Formula & Space group & Case & Functional & Result & experiment \\
\hline
Al$_{4}$GaTi$_{2}$Si(001) & Cmmm, #65 & - & DFT-PBEsol & γ$_{surf}$ 1.8 J/m2 & - \\
VMoC & P3m1 & - & DFT-r2SCAN & density 7.57 g/cc; signed distance to the hull of all other phases (positive above) 72 meV atom⁻¹; atomisation energy per atom 6.33 eV per atom; DOS(E$_{F}$) 0.47 per eV per atom & - \\
MoTaKO$_{6}$ & Cc, #9 & - & DFT-r2SCAN & E$_{ST}$ (electron) 0.98 eV; electron polaron level below the CBM 2.04 eV; self-trapping energy E$_{ST}$ of an electron polaron on a metal or metalloid atom 0.98 eV & - \\
WNa$_{5}$SbSe$_{8}$ & C2, #5 & - & r2SCAN+rVV10 & density 4.24 g/cc; signed distance to the hull of all other phases (positive above) 36 meV atom⁻¹; atomisation energy per atom 3.38 eV per atom & - \\
Hg$_{11}$GdPSe$_{4}$S$_{7}$(010) & Pc, #7 & - & r2SCAN+rVV10 & γ$_{surf}$ 0.5 J/m2 & - \\
Co$_{4}$MgY & F-43m, #216 & - & DFT-r2SCAN & total magnetic moment per atom 0.9 μ_B/atom & - \\
Pt$_{5}$Mn$_{4}$ & I4/mmm, #139 & - & DFT (LDA) & site magnetic moment (max.) 2.98 Bohr magnetons; saturation magnetization 0.00 T; absolute spin polarisation at the Fermi level 0.00 %; energy advantage of parallel spin alignment over the best alternative arrangement -271 meV per magnetic atom & - \\
SbO$_{3}$H & P-1, #2 & - & r2SCAN+D4 & formation energy -1.3 eV per atom & - \\
Pd10InGaAs2 & P4/mmm & - & DFT-r2SCAN & density 10.51 g/cc; signed distance to the hull of all other phases (positive above) 1 meV atom⁻¹; atomisation energy per atom 4.23 eV per atom; DOS(E$_{F}$) 0.14 per eV per atom & - \\
double perovskite WCa$_{3}$O$_{6}$ & - & compare: structure & DFT (LDA) & V$_{LDA}$ 12.25 Å³ per atom; LDA-calculated formation enthalpy ΔH$_{f}$ at 0 K -3.180 eV per atom & volume = 12.91 Å³/atom (diffraction), formation enthalpy = -2930.5 kJ/mol (298 K) \\
Pt$_{3}$Mn$_{2}$W$_{7}$ & P4/mmm, #123 & - & DFT-r2SCAN & V/N 16 Å³ per atom & - \\
Ti$_{6}$Ga$_{6}$Zn$_{11}$O$_{32}$ & R-3m, #166 & - & DFT-HSE06 & total magnetic moment per atom 0.0 μ_B/atom & - \\
orthorhombic PrC₁₆Br₂ & Pmma & - & r2SCAN+rVV10 & density 2.89 g/cc; DOS(E$_{F}$) 0.14 per eV per atom & - \\
TcW$_{7}$AgBa$_{23}$O$_{48}$ & F-43m, #216 & - & HSEsol & total magnetic moment per atom 0.0 μ_B/atom & - \\
NiCuGa3 & P3m1 & - & DFT-r2SCAN & total magnetic moment per atom 0.0 μ_B/atom & - \\
CuPt2O3 & Cccm & - & DFT-r2SCAN & density 11.44 g/cc; signed distance to the hull of all other phases (positive above) 28 meV atom⁻¹; atomisation energy per atom 4.55 eV per atom & - \\
Zr2Co2Ga3Al7 & I4mm & - & DFT-r2SCAN & density 5.18 g/cc; signed distance to the hull of all other phases (positive above) 46 meV atom⁻¹; atomisation energy per atom 4.35 eV per atom; DOS(E$_{F}$) 0.35 per eV per atom & - \\
ordered Ba$_{0.5}$Sr$_{0.5}$PtO$_{3}$ & Pmmn, #59 & - & DFT-r2SCAN & equilibrium crystal shape (ECS) elongation 1.06; flatness of the crystal's equilibrium form 1.18; area fraction of the dominant facet family in the Wulff shape 29 %; ⟨γ⟩_Wulff 1.14 J/m2; 5 nm particle formation energy -1.540 eV per atom; equilibrium morphology sphericity 0.92 & - \\
AlSbO$_{4}$(110) & I4$_{1}$md, #109 & - & DFT-r2SCAN & γ$_{surf}$ 1.5 J/m2 & - \\
cubic Lu$_{2}$O$_{3}$ & - & neutral $\mathrm{V_{Lu}}$ & DFT-r2SCAN & change in net magnetic moment per vacancy 1 Bohr magnetons & - \\
LaBiOSe2 & P4/nmm & - & vdW-DF-cx & calculated electronic band gap 0.6 eV & - \\
La$_{4}$O$_{4}$SeS$_{2}$ & Amm2, #38 & - & DFT-HSE06 & calculated electronic band gap 3.2 eV & - \\
Nb$_{4}$Ba$_{3}$O$_{13}$(001) & P4/mmm, #123 & - & DFT-r2SCAN & γ$_{surf}$ 0.0 J/m2 & - \\
HfNTe & R-3m, #166 & - & DFT-r2SCAN & density 8.47 g/cc; signed distance to the hull of all other phases (positive above) 36 meV atom⁻¹; atomisation energy per atom 5.81 eV per atom; DOS(E$_{F}$) 0.38 per eV per atom & - \\
Ta$_{2}$SiO$_{7}$ & C2/c, #15 & - & DFT-r2SCAN & V/N 12 Å³ per atom & - \\
Pb$_{3}$CsO$_{6}$ & Cmcm, #63 & - & DFT-r2SCAN & bulk elastic modulus 38 GPa & - \\
Al$_{5}$GaSb$_{6}$ & P31m, #157 & - & DFT-HSE06 & calculated electronic band gap 1.3 eV & - \\
HgMo2Te4 & P-3m1 & - & r2SCAN+rVV10 & formation energy -0.2 eV per atom & - \\
Zn$_{3}$Hg$_{4}$Ti$_{4}$ & I4/mmm, #139 & - & DFT-r2SCAN & formation energy -0.1 eV per atom & - \\
Ni$_{2}$TaTe$_{2}$ & Pnma, #62 & - & r2SCAN+rVV10 & sliding barrier ΔE$_{slide}$ 1.41 meV Å⁻²; sliding energy barrier (higher value if there are two interlayer gaps) 1.41 meV Å⁻² & - \\
ZnCdLiTe$_{3}$ & P-3m1, #164 & - & r2SCAN+rVV10 & calculated electronic band gap 0.0 eV & - \\
Hf3ZnO & Cmcm & - & DFT-r2SCAN & bulk elastic modulus 161 GPa & - \\